* (10-13)-oriented InSiAsO₆ surface [P-31c]: r²SCAN (remark: may be polar) surface energy 1.4 J/m²
* Al₂Nd₂CaO₇ [I4/mmm]: HSE density 6.01 g/cm³, energy above competing phases 25 meV/atom
* Cd₂Ca₆As₂S₅ [Cmmm], neutral Va_S center: r²SCAN change of the net moment by a vacancy 0.00 μB
* MoTeO₆ [P-1]: r2SCAN+U density 5.50 g/cm³, energy above competing phases 17 meV/atom
* Er₂La₄O₉ [C2/m]: HSEsol volume 15 Å³ per atom
* aluminum vanadate [I-43d], face: (1 1 0): r²SCAN surface energy of the lowest termination of (110) 0.90 J/m²
* GeSi₃₅C₃₆ [P3m1]: r²SCAN density 3.30 g/cm³, energy above competing phases 30 meV/atom, cohesive energy 6.39 eV/atom
* Sc₇PtBi₇PbSr₁₆O₄₈ [P-1]: r2SCANh calculated band gap 2.0 eV
* (0 0 1)-oriented ordered In₀.₅Ga₀.₅Te surface [Pnma]: DD-RSH-CAM, as a correction to r2SCAN+rVV10 ionisation energy by DD-RSH-CAM 4.96 eV, electron affinity by DD-RSH-CAM 3.67 eV
* (0001)-oriented Tm₂LiPS₂ surface [P-3m1], against: TiO2: G0W0@r2SCAN, with the vacuum from r2SCAN (remark: 4f levels left out) ionisation energy by G0W0 4.62 eV, electron affinity by G0W0 3.00 eV
* NiScB₃ [P-6m2]: r²SCAN density 4.85 g/cm³, energy above competing phases 143 meV/atom, cohesive energy 5.96 eV/atom, states at Fermi level 0.35 per eV per atom
* (0001)-oriented AuTaTiN surface [R-3m]: r²SCAN surface energy 1.1 J/m²
* LiBa2IrO6 [Fm-3m]: r²SCAN energy to give off O2 2.33 eV per molecule, mass that the first step gives off as O2 2.3 %
* Zn₂CuNi [Pmmn]: r²SCAN bulk modulus 151 GPa
* SrO [P63/mmc]: HSE volume 17 Å³ per atom [measured: SrO (Fm-3m): volume 14.99 Å³/atom (diffraction)]
* Mg3Ag5 [P-4m2]: r²SCAN formation energy -0.2 eV per atom
* Ba3IrO6 [P21/c]: r2SCAN+rVV10 net magnetic moment 0.0 μB per atom
* MoTaNaO₆ [C2/c]: r²SCAN electron self-trapping energy 1.09 eV, depth of the self-trapped electron's level 2.42 eV, self-trapping energy of an electron on a metal or metalloid 1.09 eV
* MgSc₆HfAs₈O₃₂ [I-42m]: r²SCAN net magnetic moment 0.0 μB per atom
* Mo₂TiP [I-42m]: r²SCAN shear modulus 76 GPa, Young's modulus 205 GPa
* (2 0 1)-oriented gallium arsenide surface [P4₂/mnm]: r²SCAN surface energy 0.6 J/m² [measured: GaAs (F-43m): surface energy 0.87 J/m² ((110) face, fracture energy, fracture experiments)]
* Hf₇N₈ [Fm-3m]: r²SCAN shear modulus 180 GPa, Young's modulus 436 GPa
* AlZr₈ [I4/mmm]: r²SCAN density 6.25 g/cm³, energy above competing phases 47 meV/atom, cohesive energy 5.55 eV/atom, states at Fermi level 0.92 per eV per atom
* NiSbAsO4 [Pmc21]: r2SCAN+U formation energy -1.4 eV per atom